| Compound | Space group | System | experiment | Functional | Remark | Result |
|---|---|---|---|---|---|---|
| C16H12N8S2 | P-1 | - | - | MACE-MPA-0+D3(BJ) (machine-learned potential) | - | E_f -0.03 eV/atom |
| AuNi2Te6 | P-31m | - | - | PET-OMat-S (machine-learned potential) | - | Hill shear modulus 23.83 GPa; Young's modulus (Voigt–Reuss–Hill average) 62.54 GPa; C11 105.5 GPa; C12 40.79 GPa; C13 37.69 GPa; C33 68.46 GPa |
| MnZnSnAgSe4 | C2 | 120° spin-spiral state | - | GGA-PBEsol | - | DOS within ~0.4 eV of E_F 0.301 states/eV per atom; highest spin moment of any atom 3.816 μ_B; E − E(FM start) 82.62 meV per Mn atom |
| AlNi12As3 | P4/mmm | - | - | HSEsol | - | DOS within ~0.4 eV of E_F 0.399 states/eV per atom |
| ErRbS2 | R-3m | -1% [1-100] uniaxial strain | unstrained ErRbS2 (R-3m): a = 4.026, c = 22.802 Å (293 K, diffraction) | GGA-PBEsol | - | lattice constant c 22.54 angstrom; calculated density 5.029 g/cm³; ⟨d_NN⟩ 2.857 angstrom; shortest bond length from Rb to its first coordination sphere 3.276 angstrom; longest Rb–neighbour distance in the first coordination sphere 3.283 angstrom; ⟨ε_⊥⟩ 0.362 % |
| AuMgSb | P6_3mc | - | - | OFR2 | - | DOS within ~0.2 eV of E_F 0.209 states/eV per atom |
| Co4PdCu | Cm | - | - | HSE06 hybrid DFT | - | computed energy band gap 0.00 eV |
| Ti2PtS6 | P-3m1 | - | - | HSE06+D3(BJ) | - | E_f -1.20 eV/atom |
| C8H8O2Te2 | P-1 | - | - | HSE06+D3 | - | computed energy band gap 1.19 eV |
| AuSr2LiO4 | P4/mmm | - | - | SevenNet-l3i5 (machine-learned potential) | - | lowest zone-center optical phonon frequency (negative if imaginary) 80.51 1/cm |
| HfSeI2 | R3m | - | - | RS-DDH | - | computed energy band gap 2.69 eV |
| GaNiMg2O6 | R3 | ε_biax = -1% in the (0001) plane | - | vdW-DF2 | - | magnetization M 0.10 μB/atom |
| MnCuCs2I5Cl | Fmm2 | 120° spin-spiral state | - | HSE06 hybrid DFT | - | highest spin moment of any atom 4.202 μ_B; E − E(FM start) 4.570 meV per Mn atom |
| Pd6Pt | C2/m | - | - | GGA-PBEsol | - | DOS within ~0.2 eV of E_F 2.067 states/eV per atom; Hill shear modulus 57.28 GPa; Young's modulus (Voigt–Reuss–Hill average) 157.9 GPa; Poisson's ratio (Hill) 0.379; longitudinal wave speed c_L in a polycrystal 4.654 km s⁻¹; transverse wave speed c_T in a polycrystalline solid 2.056 km s⁻¹ |
| Y2LaCaTe4 | P2/m | +1.6% [001] uniaxial strain | - | BEEF-vdW | - | DOS within ~0.2 eV of E_F 0.606 states/eV per atom; strain energy per atom 1.038 meV per atom; uniaxial normal stress (compression negative) 0.622 GPa |
| Na2SiN2 | C2/m | - | - | MGGAC | doubtful | harmonic mean of the directional hole effective masses 2.054 mₑ |
| WMoTl2PbO8 | R3m | - | - | r2SCAN50 | - | computed direct band gap 7.423 eV |
| Ag4YBa | F-43m | lattice fixed to that of BaYPt4 | - | LDA (VWN) | - | DOS within ~0.2 eV of E_F 0.794 states/eV per atom |
| UCs2O2Cl4 | C2/m | - | - | PBEsol+U | - | computed direct band gap 3.456 eV |
| GaInB2N4 | P3m1 | - | - | GW (G0W0 from r2SCAN) | - | energy at which optical absorption first reaches 10 per micrometre 4.132 eV; reflectance R at λ = 589 nm 18.75 %; index of refraction at 589 nm 2.511; extinction coefficient k at 589 nm 0.185; index of refraction at 193 nm 2.597; extinction coefficient k at 193 nm 0.597 |
| Li2CaAg2As2 | R-3m | - | - | mBEEF | - | computed energy band gap 0.00 eV |
| Sn4ZnNi2 | R-3m | - | - | r2SCAN meta-GGA | - | E_f -0.13 eV/atom |
| Al2AgLiSe4 | I-4 | - | - | HSE06 hybrid DFT | - | bulk modulus K 47 GPa |
| Ba2RhPdSn4 | Amm2 | at 6 GPa | - | PET-OMat-S (machine-learned potential) | - | volume per atom 25.2 Å³ per atom |
| C5H4Cl2OS2 | C2/c | lattice fixed to that of C5H4Br2OS2 | - | r2SCAN+D3(BJ) | - | Hill shear modulus 5.59 GPa; Young's modulus (Voigt–Reuss–Hill average) 13.58 GPa; Poisson's ratio (Hill) 0.215 |
| Sc4Te3Se | Pm-3m | Imma order with 50% unlike pairs | - | MS-B86bl | - | DOS within ~0.4 eV of E_F 0.788 states/eV per atom |
| TaCs3S4 | I-42m | - | - | HSE06 hybrid DFT | - | computed direct band gap 3.657 eV; harmonic mean of the directional hole effective masses 2.314 mₑ |
| Cu2AgBa | R-3m | - | - | r2SCAN meta-GGA | - | E_f -0.05 eV/atom |
| Sn5S2SeTe2 | I4mm | - | - | GGA-PBEsol | - | reflectance R at λ = 589 nm 62.51 %; index of refraction at 589 nm 4.106; extinction coefficient k at 589 nm 4.211; index of refraction at 193 nm 1.081; extinction coefficient k at 193 nm 2.030 |
| C7H11NO4 | P21 | at 2 GPa | - | HSE06+D3(BJ) | - | computed energy band gap 6.29 eV |
| CaBaSi4 | P6/mmm | - | - | WC | doubtful: it includes the strain energy of another functional's geometry | E_f -0.37 eV/atom |
| BiPd4InSb2 | Cm | Imm2 configuration | - | BEEF-vdW | - | computed energy band gap 0.00 eV |